Computed values

Q: What does r2SCAN+rVV10 give for VFeSb (space group P6₃/mmc, no. 194)?
A: The net magnetic moment μ is 0.8 μB per atom.

Measurements on CoRe2O8 (P-3m1) find a saturation moment per atom of 0.1818 μB (powder, 2 K, VSM M-H curve to 9 T).
Q: What does rev-vdW-DF2 give for CoRe₂O₈ (space group P3̄m1, no. 164)?
A: The net magnetic moment μ is 0.3 μB per atom.

Task: estimate the DFT (PBEsol) result for the (001) surface of MgFeF4 (space group C2/c) (5.3 Å film).
Answer: net magnetic moment μ 0.7 μB per atom

Task: estimate the DFT (LDA) result for the (111) face of L12 PtNi₃ (d_slab = 4.2 Å).
Answer: net magnetic moment μ 0.6 μB per atom

Task: estimate the hybrid DFT (HSE06) result for the (110) face of CoPt₃Cu₂ (space group Pmm2, no. 25) (d_slab = 4.3 Å).
Answer: net magnetic moment μ 0.5 μB per atom

Q: What does r2SCAN+rVV10 give for the (010) face of double perovskite Ca₂FeOsO₆ (space group P2₁/c, no. 14) (d_slab = 11.0 Å) (remark: doubtful: the run may have ended in a false, metastable or unconverged electronic or spin state)?
A: The net magnetic moment μ is 0.7 μB per atom.

Q: What does DFT (PBEsol) give for the (001) face of MoCo₂ (space group Cmcm, no. 63) (d_slab = 6.1 Å)?
A: The net magnetic moment μ is 0.3 μB per atom.

Q: What does DFT (r2SCAN) give for the (001) face of CrCo₄ (space group I4/m, no. 87) (d_slab = 3.4 Å) (remark: doubtful: the cells may be in different spin or electronic states, so their differences needn't come from the stated change)?
A: The net magnetic moment μ is 2.4 μB per atom.

Q: What does DFT (PBEsol) give for the (100) face of Pt₆Ni₅Al (space group C2/m, no. 12) (d_slab = 6.5 Å)?
A: The net magnetic moment μ is 0.4 μB per atom.

Task: estimate the SOGGA result for the (101̄0) face of Fe₆Co₅Ni (space group P3̄m1, no. 164) (d_slab = 10.3 Å).
Answer: net magnetic moment μ 2.2 μB per atom

Q: What does DFT (LDA) give for a (100) film of W₃MoC₄ (thickness ≈ 7 Å, indexed as {11-20} in the underlying hexagonal cell, Cr substituted for the outermost Mo)?
A: The net magnetic moment μ is 0.0 μB per atom.

Task: estimate the DFT (r2SCAN) result for the (110) face of Sc₂FePt (space group P4/mmm, no. 123) (d_slab = 11.2 Å).
Answer: net magnetic moment μ 0.4 μB per atom

Task: estimate the HISS result for ZnReF6 (space group R-3).
Answer: net magnetic moment μ 0.4 μB per atom

Q: What does mBEEF give for Zr₂Sn₂FeCo (space group P42₁2, no. 90)?
A: The net magnetic moment μ is 0.3 μB per atom.

Q: What does vdW-DF-C09 give for the (001) face of CoPt₄Cu₅ (space group P1̄, no. 2) (d_slab = 11.3 Å)?
A: The net magnetic moment μ is 0.3 μB per atom.

Task: estimate the hybrid DFT (HSE06) result for the (110) face of GdPtSi (space group I4₁md, no. 109) (d_slab = 4.3 Å).
Answer: net magnetic moment μ 2.5 μB per atom

Task: estimate the r2SCAN+rVV10 result for CrGaS₃ (space group Cmc2₁, no. 36).
Answer: net magnetic moment μ 0.6 μB per atom

Task: estimate the DFT (PBEsol) result for V₄Fe₃CoPt₂Ni₆ (space group C2, no. 5).
Answer: net magnetic moment μ 0.8 μB per atom

Task: estimate the DFT (r2SCAN) result for Mn2Fe4CoNi2Pd3 (space group Pmm2) (remark: doubtful: it relaxed to a cell whose proportions differ from the given one's by over 8%).
Answer: net magnetic moment μ 2.1 μB per atom

Task: estimate the TASK result for Ba3Pd2PtMn3Ga3 (space group Cm).
Answer: net magnetic moment μ 1.0 μB per atom

Task: estimate the DFT (PBEsol) result for the (101̄0) face of Fe₇Co₂ (space group P3̄m1, no. 164) (d_slab = 6.9 Å).
Answer: net magnetic moment μ 2.4 μB per atom

Q: What does MS-B86bl give for the (100) face of FeCoPtNi (space group I4̄m2, no. 119) (d_slab = 3.7 Å)?
A: The net magnetic moment μ is 1.6 μB per atom.

Task: estimate the hybrid DFT (HSE06) result for the (110) face of FeIrCo₄ (space group Pmmm, no. 47) (d_slab = 6.2 Å) (remark: not the ground state).
Answer: net magnetic moment μ 1.9 μB per atom

Q: What does WC give for the (101̄1) face of ε-Fe₃Ge (d_slab = 6.0 Å)?
A: The net magnetic moment μ is 1.6 μB per atom.